First-principles data

## GdNi2Ge2 (I4/mmm, tetragonal)
GGA-PBE results
average volume per atom: 16.5 Å³/atom

## Pd2Si (P-62m), +2.4% uniaxial strain along [1-100]
r²SCAN results
average volume per atom: 14.2 Å³/atom
experimental value: unstrained Pd2Si (P-62m): volume 13.94 Å³/atom (diffraction)